Computed values

crystal, symmetry, system, functional, result, experimental value
Sb4SeTe5, Cm, "(010) surface, 8.5 Å film", PBE+D3(BJ), VBM depth below vacuum 4.8 eV, -
Ga₃AlP₃As, Cm, -, HSE06@PBE, calculated band-gap energy 2.1 eV, -
LaYAl₆(11-20) surface, P-6m2, d_slab = 16.1 Å, PBE, workfunction 3.3 eV, -
Al₄SiO₈, C2/m, "Alᵢ[0], supercell size: 26 atoms", mBJ, highest spin moment of any atom 0.058 μB, -
2H-tin disulfide, -, -, r²SCAN+D3(BJ)-ATM, calculated band-gap energy 1.8 eV, "band gap = 2.22 eV (single crystal, n-type, grown by chlorine vapor transport)"
RuCu(10-10) surface, R-3m, d_slab = 3.8 Å, PET-OMAD-S (machine-learned potential), surface energy 2.4 J/m2, -
Sc₄AlN₅(100) surface, C2/m, d_slab = 18.0 Å, r2SCAN, electron affinity 3.0 eV, -
Sn₄Se₃S₅, Cm, -, r2SCAN, calculated minimum direct band gap 1.388 eV, "SnS1.25Se0.75 (alloy, P-3m1): optical gap = 1.71 eV (300 K, piezoreflectance)"